Computed values

According to DFT-PBEsol, the strontium ruthenium cobalt oxide SrRuCoO$_6$ (No. 162) has an a-axis lattice constant of 5.066 Å, a cell length c of 10.40 Å, a density of 4.938 g/cm³ and a mean nearest-neighbor separation of 1.942 Å. At the HSE12s+SOC level, the Ta-Ir-Al compound TaIr$_3$Al$_2$ (No. 123) (pressure: 5 GPa) shows a volume per atom of 13.7 Å³/atom. According to HISS, the yttrium copper selenide Y$_3$CuSe$_6$ (No. 2) (uniaxial strain ∥ [001]: +1%) (remark: doubtful) has a calculated E$_{gap}$ of 0.41 eV. According to DFT-r2SCAN, VS2H (R3m) (+2% uniaxial strain along [1-100]) has a calculated E$_{gap}$ of 1.11 eV. At the LAK level, the cesium indium molybdenum oxide CsInMo$_2$O$_8$ (No. 164) (uniaxial strain ∥ [11$\bar{2}$0]: +2.4%) (remark: doubtful) shows a directionally averaged hole effective mass (harmonic mean) of 3.784 m0. At the MACE-MPA-0 (machine-learned potential) level, LiGaSnSe4 (I-4) shows a volume per atom of 27.4 Å³/atom. At the AM05 level, ordered Hf$_{0.2}$Zr$_{0.8}$N (No. 139) ((001)-plane biaxial strain: +2.4%, cell clamped out of plane) shows a near-Fermi-level density of states (DOS, window half-width ≈ 0.2 eV) of 0.352 states/eV per atom. According to DFT-PBEsol, Ga3Al3N4Sb2 (P3m1) has a refractive index at a wavelength of 193 nm of 1.369. At the DFT-PBEsol level, ordered PbI$_{1.5}$Br$_{0.5}$ (No. 164) shows a directionally averaged hole effective mass (harmonic mean) of 0.691 m0, a single-crystal elastic constant C11 of -80.87 GPa, a single-crystal elastic constant C12 of 173.5 GPa, a single-crystal elastic constant C13 of 6.49 GPa and a single-crystal elastic constant C33 of 25.85 GPa. According to DFT-PBEsol, ordered HgS$_{0.25}$Te$_{0.75}$ (No. 215) has a volume per atom of 32.3 Å³/atom. At the PET-OMat-S (machine-learned potential) level, Hf$_4$InC$_2$As (No. 187) shows a volume per atom of 16.9 Å³/atom. At the MACE-MPA-0 (machine-learned potential) level, CrCoPt6 (P4mm) shows an E$_{form}$ of -0.15 eV atom⁻¹. In experiments on YC2 (I4/mmm), the formation enthalpy is -91 kJ/mol, or -0.3144 eV/atom (Knudsen effusion mass spectrometry at 2270-2550 K). At the RPA@r2SCAN level, yttrium dicarbide (YC$_2$) (No. 12) (remark: doubtful: it includes the strain energy of another functional's geometry) shows an E$_{form}$ of -0.36 eV atom⁻¹. At the DFT (LDA) level, the indium aluminum zinc oxide InAlZnO$_4$ (No. 160) shows a volume per atom of 11.0 Å³/atom. According to revTPSS, MgAu2In (Fm-3m) has a near-Fermi-level density of states (DOS, window half-width ≈ 0.2 eV) of 0.261 states/eV per atom and an average electron speed at the Fermi level of 13.56 10⁵ m/s. At the DFT-r2SCAN level, SrGe$_2$I$_6$ (No. 12) (+2% (001) biaxial strain) (remark: doubtful) shows a directionally averaged hole effective mass (harmonic mean) of 0.901 m0.